Formula	Space group	Case	Functional	Remark	Result	experimental value
ordered GeS1.5Se0.5	-	ultrathin sheet	PBEsol	doubtful: the gap is so narrow that the bands may be inverted	hole mass (harmonic mean over directions) 0.328 m_e	-
orthorhombic ordered SrHf0.5Ti0.5O3	No. 38	-	PBEsol	-	lattice constant a 7.920 Å; lattice constant b 5.695 Å; lattice constant c 5.738 Å; density 6.385 g/cm³; mean distance to the nearest neighbour 2.072 Å; shortest distance from Sr to its first shell of neighbours 2.645 Å	-
monoclinic ordered HgTe0.25Se0.25S0.5	No. 8	-	SevenNet-l3i5 (machine-learned potential)	-	formation energy -0.1 eV/atom	-
monoclinic H2CdSiO4	No. 6	-	MACE-MPA-0 (machine-learned potential)	-	volume 9 Å³/atom	-
RuNi	R-3m	-0.8% biaxial strain in the (0001) plane	PET-OMat-S (machine-learned potential)	-	energy relative to the unstrained cell 2.663 meV/atom; mean in-plane stress, positive in tension -4.372 GPa	-
Ca4ZnO5	I4/mmm	-	PBEsol	-	electron effective mass 0.45 m_e	-
orthorhombic ordered Ta0.75Nb0.25C	No. 25	+0.5% uniaxial strain along [001]	PBEsol	-	density of states within about 0.2 eV of the Fermi level 0.854 states/eV per atom	-
tetragonal Ca2Bi	No. 139	-	PBE+D4	-	volume 33 Å³/atom	volume 30.71 Å³/atom (diffraction)
rhombohedral BiOF (bismuth oxyfluoride)	No. 166	-3.6% biaxial strain in the (0001) plane, other dimensions held	PBEsol	-	energy relative to the unstrained cell 34.28 meV/atom; mean in-plane stress, positive in tension -10.37 GPa	-
monoclinic ZrCo2NiGe4	No. 6	on the lattice of ZrPt2NiGe4	r2SCAN	-	density of states within about 0.2 eV of the Fermi level 0.555 states/eV per atom	-
cubic Sr2ZnMoO6	-	-1% uniaxial strain along [001]	LDA	-	energy relative to the unstrained cell 0.715 meV/atom; uniaxial stress, positive in tension -1.835 GPa	-
orthorhombic Hf2NbCN2	No. 71	-	PET-MAD-S 1.6 (machine-learned potential)	without LO-TO splitting	highest zone-center phonon 639 cm-1	-
paraelectric LiNbO3	R-3c	-	r2SCAN+rVV10	-	calculated smallest direct gap 2.880 eV	LiNbO3 (R3c): smallest direct gap 4.0 eV (single crystal, 298 K, direct transition)
tetragonal Li4AgBr5	No. 139	at 0.5 GPa	PET-MAD-S 1.6 (machine-learned potential)	-	volume 21 Å³/atom	-
monoclinic ZnSiO3 (zinc metasilicate)	No. 8	-	rigid-ion Morse (force field)	doubtful: it relaxed to a cell whose proportions differ from the given one's by over 8%	lowest optical phonon at the zone centre (negative if imaginary) -154.2 cm⁻¹	-
fluorite-type PtSn2	-	-2.4% biaxial strain in the (001) plane	LDA	-	density of states within about 0.2 eV of the Fermi level 0.331 states/eV per atom; mean Fermi velocity 8.846 10⁵ m/s; energy relative to the unstrained cell 11.27 meV/atom; mean in-plane stress, positive in tension -3.665 GPa	-
tetragonal ordered AlP0.5As0.5	No. 115	-	revTPSS	-	hole mass (harmonic mean over directions) 0.311 m_e	-
cubic PbSrHfTiO6	No. 216	-	PBEsol	doubtful	electron effective mass 0.67 m_e	-
trigonal ordered Cd0.75Zn0.25S	No. 156	-	PBE	-	density 4.479 g/cm³; mean distance to the nearest neighbour 2.487 Å; lattice constant a 4.104 Å; lattice constant c 13.49 Å; mean distance from the S site to its 4 nearest neighbours 2.521 Å	-
orthorhombic Co5CuSn2	No. 25	-	PET-OMat-S (machine-learned potential)	-	formation energy 0.1 eV/atom	-
cubic Cs2KInI6	No. 225	-1.2% biaxial strain in the (001) plane	PBEsol	-	energy relative to the unstrained cell 1.498 meV/atom; mean in-plane stress, positive in tension -0.403 GPa	-
α-rhombohedral boron	-	+1.5% uniaxial strain along [1-100]	AM05	-	energy relative to the unstrained cell 2.127 meV/atom; uniaxial stress, positive in tension 6.470 GPa	-
marcasite-type FeSe2	Pnnm	-	SevenNet-0 (machine-learned potential)	-	formation energy -0.4 eV/atom	formation enthalpy -108.7 kJ/mol, or -0.3755 eV/atom (powder, 298.15 K, assessed thermochemical data)
monoclinic Li5Ni2Mn5O12	No. 5	-	r2SCAN	-	largest spin moment on one atom 4.310 μB	-
orthorhombic CoPdB	No. 46	-	PBEsol	-	formation energy -0.1 eV/atom	-
GaTe (gallium telluride)	-	ultrathin sheet	HSE06	-	calculated smallest direct gap 2.381 eV	-
rhombohedral ordered Mg0.5Cd0.5Sn0.5Ge0.5O3	No. 146	-	vdW-DF-cx	-	calculated smallest direct gap 1.273 eV	-
monoclinic ordered Ba0.5Sr0.5Ga2Te4	No. 5	-	PBE	doubtful: the gap is so narrow that the bands may be inverted	hole mass (harmonic mean over directions) 0.270 m_e	-
CaPd2P2	I4/mmm	+1% biaxial strain in the (001) plane	PBEsol	-	lattice constant a 4.157 Å; lattice constant c 9.530 Å; density 6.351 g/cm³; mean distance to the nearest neighbour 2.477 Å; shortest distance from P to its first shell of neighbours 2.178 Å; longest distance from P to its first shell of neighbours 2.448 Å	unstrained CaPd2P2 (I4/mmm): a = 4.138 Å (powder X-ray diffraction)
InScN2	P3m1	+1% uniaxial strain along [1-100]	PBEsol	-	lattice constant a 3.560 Å; lattice constant c 5.435 Å; density 5.264 g/cm³; mean distance to the nearest neighbour 2.112 Å; shortest distance from N to its first shell of neighbours 2.094 Å; longest distance from N to its first shell of neighbours 2.180 Å	-
cubic Sr3PCl3	No. 221	-	HSE03	-	calculated band gap 2.1 eV	-
AuCu3O2	R-3m	-	PBE	without LO-TO splitting	highest zone-center phonon 610 cm-1	-